| compound | space group | method | remark | energy of formation [eV per atom] | experiment |
|---|---|---|---|---|---|
| RhAl | P-6m2 | SevenNet-l3i5 (machine-learned potential) | - | -0.87 | RhAl (Pm-3m): formation enthalpy = -212.7 kJ/mol (powder, direct synthesis calorimetry) |
| ordered AlSb0.2As0.8 | R3m | PBEsol+D3(BJ) | - | -0.30 | - |
| Bi3SbTe6 | R3m | r2SCAN+D4 | doubtful: it includes the strain energy of another functional's geometry | -0.22 | - |
| PbMg5Se6 | P3m1 | PBE | - | -1.10 | - |
| BaMgF4 | R-3m | PBE | - | -3.47 | - |
| ordered Na0.5Li0.5Cl | Amm2 | PBE+D4 | doubtful: it includes the strain energy of another functional's geometry | -1.88 | - |
| BaPCl | I4mm | PBEsol | - | -0.94 | - |
| Pb2SnTiS6 | Pmm2 | PBEsol | doubtful: it includes the strain energy of another functional's geometry | -0.59 | - |